First-principles data

[HISS+SOC] Na2TlPS4 (I-42m), (100) surface, 10.6 Å film: calculated energy gap = 3.40 eV
[optB88-vdW] Ba2Cd2Cu2S5(100) surface (C2/m), 6.6-Å-thick slab: calculated energy gap = 0.83 eV [observed: bulk Ba2Cd2Cu2S5 (C2/m): band gap 2.21 eV (UV-vis diffuse reflectance)]
[DFT-HSE06] ordered Ba2.5Sr0.5LaIn4 (I4/mmm): calculated energy gap = 0.00 eV
[DFT-HSE06] AgAuTa(110) surface (P4/nmm), 8.1-Å-thick slab: calculated energy gap = 0.00 eV
[DFT-PBEsol] BiNbTiZr5 (Amm2): calculated energy gap = 0.00 eV
[MVS] NiSiTa(100) surface (Pnma), 12.3-Å-thick slab: calculated energy gap = 0.00 eV
[HSE06+D3(BJ)] ordered Hf0.75Zr0.25Se2 (R-3m): calculated energy gap = 0.69 eV
[DFT-HSE06] Co2Ni5Pd2, (100)-oriented slab, roughly 10 angstroms thick, using the ordered phase's crystallographic axes: calculated energy gap = 0.00 eV
[DFT-HSE06] Au2In2Ni3(0001) surface (R-3m), 13.3-Å-thick slab: calculated energy gap = 0.00 eV
[DFT-r2SCAN] Cd2O4Ti (P4_322): calculated energy gap = 2.35 eV
[DFT-PBEsol] HfN4NbTa2(11-20) surface (P3m1), 6.0-Å-thick slab: calculated energy gap = 0.00 eV
[MS1] AlHf4P(100) surface (I422), 16.3-Å-thick slab: calculated energy gap = 0.00 eV
[HISS] MgTe3Zn2(100) surface (I-4m2), 8.7-Å-thick slab: calculated energy gap = 3.17 eV
[LAK] ordered PbS0.5Se0.5(110) surface (I4_1/amd), 6.4-Å-thick slab: calculated energy gap = 0.00 eV [observed: bulk PbS0.5Se0.5 (alloy, Fm-3m): band gap 0.33 eV (300 K)]
[TM] ordered CuInSe1.5S0.5 (C2) (remark: doubtful: the gap is so narrow that the bands may be crossed or inverted): calculated energy gap = 0.03 eV [observed: CuInSe1.5S0.5 (alloy, I-42d): band gap 1.0 eV (film, spray pyrolysis)]
[DFT-HSE06] BaCu2GaS4 (I-42m), (100) surface, 15.8 Å film: calculated energy gap = 0.00 eV
[DFT-PBEsol] AlFe2V (F222) (remark: doubtful): calculated energy gap = 0.00 eV
[DFT-HSE06] Au2PdZn3Zr3(10-10) surface (P-62m), 6.4-Å-thick slab: calculated energy gap = 0.00 eV
[HISS] Co2Ge3O8(100) surface (C2/m), 9.5-Å-thick slab: calculated energy gap = 4.89 eV
[DFT-HSE06] GeSi2Ti2V(100) surface (Cmmm), 10.6-Å-thick slab: calculated energy gap = 0.00 eV
[DFT-HSE06] FeO12Sc4V3 (P-1) (remark: doubtful): calculated energy gap = 1.55 eV
[DFT-HSE06] AsS2Sc3(10-10) surface (P-3m1), 9.6-Å-thick slab: calculated energy gap = 0.00 eV
[HSEsol] Cd3Zn2S2Se3 (R3m), (11-20) surface, 8.2 Å film: calculated energy gap = 2.51 eV
[HISS] Bi5Sb7, (010)-oriented slab, t_film ≈ 13 Å, surface ∥ parent {11-20}_hex, P replacing the outermost Sb: calculated energy gap = 0.50 eV
[HSEsol] AuMn4N2Ni(11-20) surface (P-6m2), 5.6-Å-thick slab: calculated energy gap = 0.00 eV
[PBEsol+DMFT] As4Co3RhS4 (R3): calculated energy gap = 0.89 eV
[DFT-r2SCAN] Sr3Si2As4 (C2/c), (001) surface, 6.2 Å film: calculated energy gap = 1.43 eV
[DFT (LDA)] Sb3Ti5, (101)-oriented slab, ~7 Å thick, outermost Ti replaced by Nb: calculated energy gap = 0.00 eV
[HSE03] BaNb2O8Sn(100) surface (C2/m), 4.5-Å-thick slab: calculated energy gap = 2.97 eV
[PBEsol+D3(BJ)] La2OS2, (010)-oriented slab, approximately 8 Å thick, indexed in the ordered unit cell, with Se on the outermost S sites: calculated energy gap = 1.58 eV
[DFT-HSE06] Cu2HgS2SiTe2 (Fmm2) (remark: doubtful: a reported test of magnetic order or of stability may not show what is said of it): calculated energy gap = 0.84 eV
[HISS] BaMgO2(100) surface (P4/nmm), 5.9-Å-thick slab: calculated energy gap = 4.13 eV